DFT results

HSE predicts that WUB4 (space group Cmmm) (+3% biaxial strain parallel to (001), zero out-of-plane strain) (remark: doubtful) has a largest atomic spin magnetic moment of 1.746 μB, an E(ε) − E(0) of 35.59 meV per atom and an average of the two in-plane principal stresses (tension taken as positive) of 16.78 GPa.

vdW-DF-C09 predicts that AuCu3Rh2La4 (space group Cm) has an electronic density of states near the Fermi level (within about 0.2 eV) of 0.629 states/eV per atom.

GGA-PBEsol gives Al3NiCuIrY3 (space group P-62m) a heat of formation of -0.64 eV atom⁻¹.

PBEsol+DMFT predicts that Os4FeGa5 (space group P4/mmm) has a maximum long-time d-shell magnetic moment in the paramagnetic phase of 0.898 μB, a maximum short-time (τ = 0) d-shell moment of 1.919 μB and a quasiparticle mass enhancement of 1.399.

PET-MAD-S 1.6+D3(BJ) (machine-learned potential) gives HgAg2SiSeTe3 (space group Cm) (remark: without LO-TO splitting) a highest phonon wavenumber at q = 0 (without LO–TO splitting) of 385 cm-1.

r²SCAN predicts that Ca2Ag2AlSn3 (space group Cm) (at 0.5 GPa) has an electronic density of states near the Fermi level (within about 0.2 eV) of 0.387 states/eV per atom, a G_VRH of 19.84 GPa, a polycrystalline Young's modulus (Hill) of 53.41 GPa, an isotropic Poisson ratio (VRH) of 0.346, a longitudinal sound speed in the polycrystalline material of 3.755 km/s and a polycrystalline shear wave velocity of 1.823 km/s.

r²SCAN predicts that C18H10F2N2O4 (space group P-1) (remark: doubtful: it includes the strain energy of another functional's geometry) has a heat of formation of -0.31 eV atom⁻¹.

r2SCAN+rVV10 gives Al8NiCoRh6 (space group I4/mmm) (+1.5% (001) biaxial strain) an electronic density of states near the Fermi level (within about 0.4 eV) of 0.354 states/eV per atom, an E(ε) − E(0) of 6.719 meV per atom and an average of the two in-plane principal stresses (tension taken as positive) of 5.551 GPa.

PET-OMat-S (machine-learned potential) predicts that Ni3Ag7 (space group C2/m) (remark: without LO-TO splitting) has a highest phonon wavenumber at q = 0 (without LO–TO splitting) of 233 cm-1.

EV93 gives Ni4Pd5 (space group Immm) a magnetization M of 0.52 Bohr magnetons per atom.

GGA-PBEsol gives In3Pt2Nd3 (space group P-62m) a spin polarization near EF of 69.55 % and a largest atomic spin magnetic moment of 3.037 μB.

r²SCAN gives Ag3VO4 (space group P-43m) an atomic volume of 15.2 Å³/atom. In the lab, Ag3VO4 (C2/c) shows a volume of 14.58 Å³/atom (100 K, diffraction).

DFT-LDA gives Hf4TiMo (space group Amm2) (at 2 GPa) an electronic density of states near the Fermi level (within about 0.2 eV) of 1.251 states/eV per atom.

HSE predicts that MoWY2Si2C (space group Cm) has an electronic density of states near the Fermi level (within about 0.2 eV) of 0.147 states/eV per atom.

GGA-PBEsol gives Be4CsP3 (space group P4/mmm) (remark: without LO-TO splitting) a highest phonon wavenumber at q = 0 (without LO–TO splitting) of 609 cm-1.

GGA-PBEsol gives TlLiKAs (space group R3m) a directional harmonic mean hole mass ⟨1/mh*⟩⁻¹ of 0.465 m₀.